Calculated properties

When Sr (Fm-3m) is measured, the bulk modulus is 11.6 GPa (298 K, isothermal). According to revPBE, bcc Sr has a bulk modulus of 11 GPa. At the DFT-PBEsol level, cubic Li₃Sb (using the Li₃Bi cell parameters) shows a bulk modulus of 26 GPa. At the SevenNet-l3i5+D3(BJ) (machine-learned potential) level, Al₅P₂As₂Sb (space group Imm2, orthorhombic) shows a bulk modulus of 72 GPa. At the MACE-MPA-0+D3(BJ) (machine-learned potential) level, MgZnHf2O6 (space group R3) shows a bulk modulus of 155 GPa. According to MACE-MPA-0 (machine-learned potential), RuCoPtNi (space group Pmmm, orthorhombic) has a bulk modulus of 246 GPa. According to PET-OMAD-S (machine-learned potential), In₄NPAs₂ (space group Pm, monoclinic) has a bulk modulus of 66 GPa. At the MACE-MPA-0 (machine-learned potential) level, CoMn₃B₂ (space group Fmm2, orthorhombic) shows a bulk modulus of 223 GPa. According to MACE-MPA-0 (machine-learned potential), CoPt₂NiSi₄ (space group Pm, monoclinic) has a bulk modulus of 176 GPa. According to DFT (r2SCAN), ZrTaC2 (space group P4/mmm) has a bulk modulus of 282 GPa. According to PET-OMat-S (machine-learned potential), CdZnTe₂ (space group P3m1, trigonal) has a bulk modulus of 37 GPa. At the SevenNet-0 (machine-learned potential) level, InGa₂AlS₆ (space group Cm, monoclinic) (remark: doubtful: it relaxed to a cell whose proportions differ from the given one's by over 8%) shows a bulk modulus of 17 GPa. At the PET-OMat-S (machine-learned potential) level, PdCoB₂ (space group P2₁/m, monoclinic) shows a bulk modulus of 230 GPa. At the SevenNet-l3i5 (machine-learned potential) level, GeCdZn₄O₆ (space group Cm, monoclinic) shows a bulk modulus of 100 GPa. Experiment gives MnS (Fm-3m) a bulk modulus of 72 GPa (alabandite, powder, isothermal, static compression). At the DFT (r2SCAN) level, α-MnS (space group Fm-3m) (remark: not the ground state) shows a bulk modulus of 78 GPa. At the SevenNet-l3i5 (machine-learned potential) level, BaMg₄Si₃ (space group P4/mmm, tetragonal) shows a bulk modulus of 51 GPa. At the MACE-MPA-0 (machine-learned potential) level, TiAl₂NbCo₈ (space group R3m, rhombohedral) shows a bulk modulus of 186 GPa. At the SevenNet-l3i5 (machine-learned potential) level, Mn3Ni3AsP2 (space group P-6) (remark: not the ground state) shows a bulk modulus of 163 GPa. In the lab, ZrO2 (ZrO2 type, 7-coordinated, P21/c) shows a bulk modulus of 210 GPa. According to SevenNet-0 (machine-learned potential), ZrO2 (space group P42/nmc) has a bulk modulus of 152 GPa. At the WC level, BeZnSeTe (space group P3m1) (remark: doubtful) shows a bulk modulus of 65 GPa. According to DFT-PBE, PtTe₂ (space group Pa3̄, cubic) has a bulk modulus of 92 GPa. At the DFT-PBE level, SnSi₄C₅ (space group I4̄m2, tetragonal) shows a bulk modulus of 191 GPa. At the DFT-PBEsol level, ZnIr (space group Pm3̄m, cubic) shows a bulk modulus of 238 GPa. According to DFT-PBE, Ba₂YNbO₆ (space group Fm3̄m, cubic) has a bulk modulus of 135 GPa. Measurements on MoN2 (3-layer polytype, R3m) find a bulk modulus of 77 GPa (powder, 300 K, synchrotron XRD in diamond-anvil cell). At the AM05 level, MoN2 (space group P63/mmc) shows a bulk modulus of 350 GPa.